Simulation summary

Task: estimate the r2SCAN+SOC result for Pd3In (Pm-3m) (-0.75% biaxial strain in the (111) plane).
Answer: density of states within about 0.2 eV of the Fermi level 0.714 states/eV per atom, mean Fermi velocity 3.878 10⁵ m/s, energy relative to the unstrained cell 1.554 meV/atom and mean in-plane stress, positive in tension -2.091 GPa

Experimentally, PtGe (Pnma) has a volume of 16.08 Å³/atom (diffraction).
Task: estimate the PET-OMAD-S (machine-learned potential) result for MnP-type PtGe (Pnma).
Answer: volume 16 Å³ per atom

Q: What does GAM give for PtNi (R3̄m) (+1% (112̄0) biaxial strain)?
A: The lowest optical phonon at the zone centre (negative if imaginary) is 125.4 cm⁻¹.

Q: What does HSE06 give for Cu3AgBr4 (P-43m)?
A: The density is 5.066 g/cm³, the mean distance to the nearest neighbour is 2.522 Å, the lattice constant a is 5.873 Å, the mean distance from Cu to its 4 nearest neighbours is 2.497 Å and the mean distance from Ag to its 4 nearest neighbours is 2.693 Å.